Calculated properties

aluminum nitride; PBE; bulk modulus 193 GPa [lab value: bulk modulus = 201 GPa (ceramic, hot pressed, 1% porosity)]
cubic mercuric telluride (#216); LAK; bulk modulus 34 GPa [lab value: bulk modulus = 45.5 GPa]
siderite (FeCO3) (R-3c); r2SCAN+rVV10; bulk modulus 131 GPa [lab value: bulk modulus = 123.7 GPa (siderite, adiabatic)]
gamma-titanium aluminide; PBEsol; bulk modulus 121 GPa [lab value: TiAl (γ, P4/mmm): bulk modulus = 110 GPa (298 K)]
hcp chromium monohydride; r2SCAN; bulk modulus 83 GPa [lab value: bulk modulus = 248 GPa (298 K, DAC XRD compression)]
manganese tetraboride (#14); optB86b-vdW; bulk modulus 274 GPa [lab value: bulk modulus = 254 GPa (monoclinic, Peierls-distorted, synchrotron powder X-ray diffraction in diamond anvil cell)]
terbium iron garnet (#230); LDA; bulk modulus 175 GPa
cuprous chromite (#166); PBEsol; bulk modulus 159 GPa [lab value: bulk modulus = 156 GPa (delafossite, rhombohedral, powder, high-pressure XRD)]
Nb2CAs MAX phase (#194); LAK; bulk modulus 203 GPa [lab value: bulk modulus = 224 GPa (MAX phase)]
C15 Fe2Zr (#227); optB86b-vdW; bulk modulus 164 GPa [lab value: bulk modulus = 148.2 GPa (C15 Laves, polycrystal, corrected for porosity, ultrasonic pulse-echo)]
Ni2Si (Pnma); BEEF-vdW; bulk modulus 185 GPa [lab value: bulk modulus = 147 GPa (Pbnm, third-order Birch-Murnaghan fit to 75 GPa, X-ray diffraction)]
magnesium plumbide (#225); B3LYP; bulk modulus 39 GPa [lab value: bulk modulus = 38.6 GPa (Voigt average from measured stiffnesses)]
fluorite-type strontium chloride (#225); PBE; bulk modulus 34 GPa [lab value: bulk modulus = 34.3 GPa (195 K, from ultrasonic pulse-echo elastic constants)]
Cu6Sn5 (C2/c); PBE+D3; bulk modulus 94 GPa [lab value: bulk modulus = 84.4 GPa (ultrasonic pulse-echo)]
Ru4PrP12 (#204); RPBE; bulk modulus 156 GPa [lab value: bulk modulus = 207 GPa (filled skutterudite)]
CaZn2 (Imma); RPBE; bulk modulus 38 GPa